formula  symmetry  system  experiment  method  formation energy from the elements [eV per atom]
SmAlSF4  Cmcm, no. 63  -  -  r2SCAN+rVV10  -3.59
NiZr2O5  Cmmm, no. 65  -  -  r2SCAN+U  -3.12
Cs2AgAu  Fm-3m, no. 225  -  -  r²SCAN  -0.13
Co3TiS5  P-3m1  -  -  r2SCAN+rVV10  -0.83
Zn2SnO3(CO3)  P2/m, no. 10  -  -  r2SCAN+rVV10  -1.66
W3Se2S14  P1, no. 1  -  -  r2SCAN+D4  -0.37
Fe2MoO6  I4_1md, no. 109  -  -  r2SCAN+U  -1.73
P2O5  C2/m, no. 12  -  P4O10 (hexagonal, R3c): formation enthalpy -2984 kJ/mol (298 K)  r2SCAN+rVV10  -2.13
Ti2GaSi  Pmma  -  -  r²SCAN  -0.64
Al6O8(O2)  C2/m  -  -  r2SCAN+rVV10  -3.09
Y2Pt3Ge3  Im-3m, no. 229  -  -  r²SCAN  -0.97
Sr2MgIn2N4  C2/m, no. 12  -  -  r²SCAN  -0.58
IrZn2Sb  P2_1, no. 4  -  -  r2SCAN+rVV10  -0.22
Y2Ti2O7  C2/m, no. 12  -  Y2Ti2O7 (Fd-3m): formation enthalpy -3870 kJ/mol (powder, 298.15 K, oxide melt solution calorimetry)  PBEsol  -3.40
Ba2Tc2O3(PO4)2  R-3m, no. 166  -  -  HSE06  -2.31
NdTiTe3  P21/m  -  -  r2SCAN+rVV10  -1.21
InGaSe2  Pm, no. 6  -  -  r2SCAN+rVV10  -0.65
AcPtBi  Pnma  -  -  r²SCAN  -1.07
Co4Si3  P2_1, no. 4  -  -  r²SCAN  -0.37
Ba4IrO6(O2)  P2_1/m, no. 11  -  -  r²SCAN  -2.20
BaNiTe3  P2_1/m, no. 11  -  -  r2SCAN+rVV10  -0.91
Nb2Be17  I4/mcm  -  -  r²SCAN  0.03
Ga2Ge7  P-3m1, no. 164  -  -  r²SCAN  0.02
Ti2Zn3Si  Cmcm, no. 63  -  -  PBEsol  -0.39
In3NbS6  Imm2, no. 44  -  -  r2SCAN+rVV10  -0.89
ScMoSbO6  P2_12_12, no. 18  -  -  r2SCAN+rVV10  -2.44
Sr2BiFeO6  C2/m  -  -  r2SCAN+U  -2.18
CsCe(BO3)(CO3)  Cc, no. 9  -  -  r2SCAN+rVV10  -2.56
CaNiScO4  Pc, no. 7  -  -  r2SCAN+U  -2.68
Rh2Sb2Se5  Cm  no spin  -  r2SCAN+rVV10  -0.25
La2PdAgBi4  Pccm  -  -  r2SCAN+rVV10  -0.74
AlMo2N5  P-1, no. 2  -  -  r²SCAN  -0.65